First-principles data

orthorhombic Mo3O12Sc2 / r2SCAN / volume per atom 18.2 Å3/atom
Al4As5Ga (space group Cmc2_1) / r2SCAN+rVV10 / volume per atom 22.7 Å3/atom
Cd2BeTe3 (space group Cc) / r2SCAN+rVV10 / volume per atom 29.9 Å3/atom
CaTh2N3 (space group P-3m1) / r2SCAN+rVV10 / volume per atom 16.8 Å3/atom
AlBa2LaO5 (space group Fmmm) / r2SCAN+rVV10 / volume per atom 15.6 Å3/atom
Ag2Nb3Se6 (space group Pbcn) / r2SCAN / volume per atom 21.9 Å3/atom
As12Ga14InSb3 (space group I-4) / r2SCAN+rVV10 / volume per atom 24.0 Å3/atom
Cs2O18Rb3Ti8 (space group Pm) / r2SCAN / volume per atom 14.5 Å3/atom
TiRhAl5 (space group P4/mmm) / r2SCAN / volume per atom 15.9 Å3/atom
BIn2Pd6 (space group Fm-3m) / r2SCAN / volume per atom 15.1 Å3/atom
Al2GaMg (space group P4/mmm) / r2SCAN / volume per atom 17.2 Å3/atom
Mo2N3Nb2 (space group I4/mmm) / r2SCAN / volume per atom 11.4 Å3/atom
Nb2S (space group P6_3/mmc) / r2SCAN+D4 / volume per atom 16.8 Å3/atom
O40Ru12Sr7 (space group P-1) / r2SCAN / volume per atom 14.0 Å3/atom
Ca3GeS2Se2 (space group Pmn2_1) / r2SCAN+rVV10 / volume per atom 23.6 Å3/atom
CuInSe2 (space group Pbam) / r2SCAN+rVV10 / volume per atom 24.4 Å3/atom; vs expt.: CuInSe2 (I-42d): volume = 24.26 Å³/atom (diffraction)